Simulation summary

PBEsol gives a (100) slab of monoclinic Ta₂WMo₂ in No. 12 (film 6.5 angstroms in thickness) a mean NN distance of 2.623 Å, a slab thickness between the outermost nuclei of 4.867 Å and a shortest nearest-neighbor distance of 2.575 Å. LDA gives a (010) slab of PbCl2-type calcium fluoride (film 3.6 angstroms in thickness) an ionization potential (IP) of 9.34 eV. Experimentally, CaF2 (Fm-3m) has an ionisation energy of 11.96 eV (printed as work function, Fermi energy plus half the gap). PBE gives the (11-20) surface of Cd2PI in P3m1 (6.5 Å film) (remark: doubtful: it includes the strain energy of another functional's geometry) a surface energy of 0.28 J/m². PBEsol gives a (001) slab of tetragonal lanthanum dicarbide (film 16.3 angstroms in thickness) a workfunction of 4.20 eV. MACE-MPA-0 (machine-learned potential) predicts that fluorite-type titanium hydride has a mean atomic volume of 7.1 Å³/atom. Experiment gives it a volume of 7.42 Å³/atom (diffraction). PET-OMat-S (machine-learned potential) predicts that orthorhombic MoGeSi in No. 31 (remark: without LO-TO splitting) has a maximum zone-center phonon frequency (no LO-TO splitting) of 385 cm^-1. WC gives monoclinic Ti₃VO₈ in No. 8 a max. atomic spin moment ms of 0.874 μ_B. LDA gives a sheet of 3R-MoS2 in R3m (1 layer) an electron affinity of 4.52 eV. As measured, MoS2 (P63/mmc) has an electron affinity of 4 eV.